DFT results

Formula & Symmetry & Case & experiment & Functional & Remark & Result \\
\hline
Zn$_2$SnGeO$_6$ & R3, No. 146 & +1% uniaxial strain along [0001] & - & LDA & - & m$_h$* (harmonic average over directions) 2.215 m₀; E$_{strain}$ 0.704 meV per atom; uniaxial stress (+ tensile, − compressive) 2.071 GPa \\
Sc$_3$RuC$_4$ & Immm, No. 71 & - & - & optB86b-vdW & - & near-Fermi-level density of states (DOS, window half-width ≈ 0.2 eV) 0.352 states/eV per atom \\
SnPbSSe & Pm & - & - & HSE06@PBE & - & calculated E$_g$ 1.2 eV \\
breithauptite (NiSb) & P63/mmc & - & density = 8.74 g/cm³ (hexagonal, 298 K), a = 3.942, c = 5.155 Å (NiAs type (B8), 50 at.% Sb) & GGA-PBEsol & - & D$_{calc}$ 8.894 g/cm³; mean nearest-neighbour distance 2.566 Å; a-axis lattice constant 3.914 Å; length of lattice vector c 5.079 Å; mean Ni-site bond distance (CN = 8) 2.579 Å \\
ordered ZnS$_{0.8}$Se$_{0.2}$ & R3m, No. 160 & - & - & Stillinger-Weber (force field) & - & lowest zone-center optical phonon frequency (negative if imaginary) 46.82 cm-1 \\
WSi & Cmmm, No. 65 & - & - & LAK & - & near-Fermi-level density of states (DOS, window half-width ≈ 0.2 eV) 0.522 states/eV per atom; average Fermi velocity 8.637 10⁵ m/s \\
Y$_2$Co$_5$Si$_4$ & Cmce, No. 64 & - & - & GGA-PBE & - & net magnetization 0.0 μB/atom \\
MnPtTe$_2$ & P$\bar{3}$m1, No. 164 & -1.5% uniaxial strain along [11-20] & - & GGA-PBE & - & near-Fermi-level density of states (DOS, window half-width ≈ 0.4 eV) 0.655 states/eV per atom; maximum spin magnetic moment on a single atom 3.628 Bohr magnetons; E$_{strain}$ -0.479 meV per atom; uniaxial stress (+ tensile, − compressive) 0.255 GPa \\
Ho2FeC4 & Ibam & - & - & GGA-PBE & - & a-axis lattice constant 7.452 Å; unit-cell parameter b 9.565 Å; length of lattice vector c 5.012 Å \\
Pb2HfSnO6 & Pmm2 & - & - & GGA-PBE & - & m$_h$* (harmonic average over directions) 0.691 m₀ \\
Nb$_7$MoN$_8$ & Pmm2, No. 25 & - & - & PET-OMat-S (machine-learned potential) & - & Hill-averaged shear modulus G$_H$ 176.6 GPa; modulus of elasticity (Hill average) 448.8 GPa; ν (Hill average) 0.271; longitudinal wave velocity of the polycrystalline aggregate 8.256 km/s; polycrystalline transverse sound velocity 4.628 km/s; θ$_D$ from elastic constants 693.6 K \\
TaPO$_5$ & C2/c, No. 15 & -3.6% biaxial strain in the (100) plane & unstrained TaPO5 (P21/c): volume = 14.08 Å³/atom (diffraction) & CHGNet 0.3.0 (machine-learned potential) & - & atomic volume 13 Å^3/atom \\
Ba$_2$TiSnO$_6$ & P4/mmm, No. 123 & +0.75% biaxial strain in the (001) plane & - & PET-OMat-S (machine-learned potential) & - & E$_{strain}$ 1.362 meV per atom; direction-averaged in-plane stress σ$_{ip}$ (positive for tension) 2.067 GPa \\
MnPS$_3$ & - & freestanding sheet & - & GGA-PBE & not the ground state & electron affinity (EA) 5.2 eV \\
Cu3Au-type Pt$_3$Cd & - & - & - & LAK & - & near-Fermi-level density of states (DOS, window half-width ≈ 0.2 eV) 0.951 states/eV per atom \\
Ag$_2$PbGeS$_4$ & Ama2, No. 40 & - & - & r²SCAN & - & atomic volume 23 Å^3/atom \\
MgSnN$_2$ & R3m, No. 160 & - & - & MACE-MPA-0 (machine-learned potential) & without LO-TO splitting & highest phonon wavenumber at q = 0 (without LO–TO splitting) 633 cm-1 \\
AgCuSe & P4/nmm, No. 129 & +0.5% uniaxial strain along [110] & - & PET-OMAD-S (machine-learned potential) & - & E$_{strain}$ 0.039 meV per atom; uniaxial stress (+ tensile, − compressive) 0.138 GPa \\
CdSnSe$_2$ & P$\bar{6}$m2, No. 187 & at 3 GPa & - & LDA & - & calculated E$_g$ 0.0 eV \\
CrPtSe$_4$ & P2/m, No. 10 & - & - & rev-vdW-DF2 & - & net magnetization 0.4 μB/atom \\
bcc Ir & - & - & - & r²SCAN & - & near-Fermi-level density of states (DOS, window half-width ≈ 0.2 eV) 1.072 states/eV per atom; spin polarization around the Fermi energy -25.46 %; maximum spin magnetic moment on a single atom 0.743 Bohr magnetons; ΔE vs. FCC 621.0 meV per atom \\
SrVSi$_3$O$_9$ & P$\bar{6}$c2, No. 188 & - & - & PBE+U & - & net magnetization 0.0 μB/atom \\
pyrochlore Cd$_2$Re$_2$O$_7$ & - & - & - & HSE03 & - & maximum spin magnetic moment on a single atom 1.750 Bohr magnetons \\
ZnSnO$_3$ & R32, No. 155 & - & - & SevenNet-l3i5 (machine-learned potential) & - & incompressibility 151 GPa \\